Computed values

* hafnium nitride (HfN) (P-6m2, no. 187): r²SCAN density of states N(E) averaged over approximately EF ± 0.2 eV 0.749 states/eV per atom
* YZn (Pm-3m), on the lattice of YCu: GGA-PBEsol density of states N(E) averaged over approximately EF ± 0.2 eV 1.161 states/eV per atom, average Fermi velocity 2.736 10⁵ m/s, Hill shear modulus 39.37 GPa, Young's modulus (Voigt–Reuss–Hill average) 103.0 GPa, elastic stiffness coefficient c11 119.2 GPa, elastic stiffness coefficient c12 74.29 GPa [experiment: unstrained YZn (Pm-3m): C11 = 99.7 GPa (single crystal, single-crystal measurement), C12 = 46.5 GPa (single crystal, single-crystal measurement)]
* ilmenite (TiFeO3), +1.2% isotropic strain within the (0001) plane: MACE-MPA-0 (machine-learned potential) volume per atom 11.2 A^3/atom [experiment: unstrained TiFeO3 (R-3): volume = 10.53 Å³/atom (diffraction)]
* LiAuS (P6_3/mmc, no. 194): GGA-PBEsol volume per atom 17.5 A^3/atom [experiment: LiAuS (Fddd): volume = 18.69 Å³/atom (153 K, diffraction)]